Simulation summary

When trigonal MnCa2I6 (space group P-31m, #162) is calculated with rVV10, the net magnetization is 0.6 μ_B/atom.
We ran PBEsol on a (100)-oriented slab of BiSnIn (thickness of about 9 Å, with substitution of the outermost In by Tl) and found that its average nearest-neighbor distance is 3.237 Å, its geometric thickness (center to center of the outermost atoms) is 8.252 Å and its shortest interatomic distance between a substituted site and the remainder of the film is 3.345 Å.
When monoclinic Sn2Pb3S5(010) surface (space group C2/m, #12) (8.2-Å-thick slab) is calculated with HSE06, the average nearest-neighbor distance is 2.673 Å, the z_max − z_min of the slab's atomic positions is 6.772 Å and the minimum interatomic distance is 2.594 Å.
We ran SevenNet-0 (machine-learned potential) on monoclinic ordered BaCuCrTe2.5S0.5 (space group Pm, #6) and found that its maximum zone-centre vibrational frequency of the computational cell is 235.5 cm⁻¹.
We ran r2SCAN on tetragonal Al6Cu2RuCo3 (space group I4mm, #107) (remark: doubtful: the average over energy may be far from the value at the Fermi level itself, and can even change the other way) and found that its density of states within about 0.4 eV of the Fermi energy is 0.344 states/eV per atom.
When a neutral vacancy on the Y sublattice (VY) (site 2 of 3) in monoclinic Y5LaAs6 (space group C2/m, #12) (36-atom host supercell, chemical potentials taken from the elemental phases) is calculated with r2SCAN, the E_f is 7.0 eV.
When InGa3Se4 (space group P2/m) is calculated with r²SCAN+D3(BJ), the E_f is -0.7 eV atom⁻¹.
We ran MACE-MPA-0 (machine-learned potential) on SrLiBiTe3 (space group P21/m) and found that its E_f is -0.9 eV atom⁻¹.
When a (100)-oriented slab of CsHSe (~10 Å thick, indexed on the ordered crystal's axes, outermost Cs replaced by Tl) is calculated with PBEsol+D3(BJ), the valence band maximum below the vacuum level is 4.7 eV.
When monoclinic LaAcS4(010) surface (space group Cm, #8) (5.2-Å-thick slab) is calculated with HSE06, the theoretical smallest valence-to-conduction band gap at the same k-point is 3.600 eV.
Experiment gives Li2S (Fm-3m) a volume of 15.62 Å³/atom (diffraction). We ran PBEsol on Li2S (space group Pnma) and found that its V/N is 14 Å^3/atom.
We ran r2SCAN on a neutral vacancy on the O sublattice (VO) (next to 2 Nb) in trigonal Nb2Ba3LiO9 (space group P-3m1, #164) (supercell of 45 atoms) and found that its density of states within about 0.4 eV of the Fermi energy is 0.486 states/eV per atom.
We ran r²SCAN+D3(BJ) on monoclinic VHfSe4 (space group P21/m, #11) and found that its density of states within about 0.4 eV of the Fermi energy is 0.398 states/eV per atom, its spin polarization near the Fermi level is 67.73 % and its largest single-site spin moment (m_max) is 1.367 Bohr magnetons.
When substitutional Sb on the As site (SbAs) (site 1 of 2) in a sheet of As3Se4 (1 out of 12) is calculated with HSE06, the substitutional energy is -0.2 eV.
We ran HSE06 on SrPd2P4 (space group I4/mmm) and found that its elastic stiffness coefficient c33 is 163.6 GPa, its elastic stiffness coefficient c44 is 31.39 GPa, its Poisson's ratio (Hill) is 0.318, its longitudinal sound speed in the polycrystalline material is 5.430 km s⁻¹, its transverse sound velocity v_t of the polycrystalline aggregate is 2.807 km s⁻¹ and its elastic Debye temperature θ_D is 348.9 K.
When TiCoAl (space group P63/mmc) is calculated with PBEsol (remark: doubtful: the average over energy may be far from the value at the Fermi level itself, and can even change the other way), the density of states within about 0.4 eV of the Fermi energy is 0.369 states/eV per atom.
We ran HSE06+D3 on monoclinic SnHf2S5Se (space group Cm, #8) and found that its conduction-band effective mass is 0.54 mₑ.
When a neutral Hf vacancy in HfZrV4 (space group F-43m) (24-atom cell) is calculated with MN15-L, the density of states within about 0.4 eV of the Fermi energy is 1.344 states/eV per atom.
When tetragonal Nb5Ta4Hf(101) surface (space group P4/mmm, #123) (6.4-Å-thick slab) is calculated with r2SCAN, the work function φ is 3.8 eV.
We ran OFR2 on a neutral Ru vacancy in Nb2RuPd5 (space group Pbam) (32-atom cell) and found that its density of states within about 0.4 eV of the Fermi energy is 0.757 states/eV per atom.
We ran r2SCAN on a neutral Ir-on-W antisite in W2Ir9Pd (space group P4/mmm) (48-atom cell, from the pure elements) and found that its E_f is 1.8 eV.
When BaMnNiP2 (space group I-4m2) is calculated with SOGGA11, the theoretical energy band gap is 0.0 eV.
When the (010) surface of TaNbMoP3 (space group Cm) (4.9 Å film) is calculated with PET-OMat-S (machine-learned potential), the E_surf is 2.1 J/m2.
We ran HSE06 on MgCdS2 (space group Cm) and found that its length of lattice vector a is 13.54 Å, its lattice parameter b is 4.086 Å, its unit-cell parameter c is 7.055 Å, its crystallographic density D_x is 3.472 g/cm³, its average nearest-neighbor distance is 2.472 Å and its angle β between the conventional lattice vectors a and c is 100.1 degrees.
When the (010) surface of CaPdGe (space group P21/c) (8.6 Å film) is calculated with HSE06, the theoretical energy band gap is 0.0 eV.
When the (110) surface of Ru2CoNi2Al5 (space group P4mm) (8.3 Å film) is calculated with LDA, the density of states within about 0.2 eV of the Fermi energy is 0.570 states/eV per atom.
We ran HSE06 on a neutral O interstitial defect (O_i) in rhombohedral ordered CaMg1.5Zn0.5 (space group R-3m, #166) (24-atom host supercell, chemical potentials taken from the elemental phases) (remark: doubtful: it includes the strain energy of another functional's geometry) and found that its E_f is -4.6 eV.
We ran HSE06 on monoclinic Ni2Co7Ir(100) surface (space group C2/m, #12) (18.7-Å-thick slab) and found that its net magnetization is 1.6 μ_B/atom.
We ran HSE06 on tetragonal Al2CuNi(110) surface (space group P4/mmm, #123) (8.2-Å-thick slab) and found that its theoretical energy band gap is 0.0 eV.
We ran rev-vdW-DF2 on substitutional Sn on the Ge site (SnGe) (next to 2 Ge, 2 Ni and 4 Pd) in monoclinic NiPd3Ge4 (space group Pm, #6) (1 out of 16) and found that its density of states within about 0.4 eV of the Fermi energy is 0.306 states/eV per atom.
When orthorhombic Al2InAs3 (space group Cmc21, #36) is calculated with HSE06, the V/N is 25 Å^3/atom.
When monoclinic CuNi2(001) surface (space group C2/c, #15) (4.0-Å-thick slab) is calculated with HSE06, the theoretical energy band gap is 0.0 eV.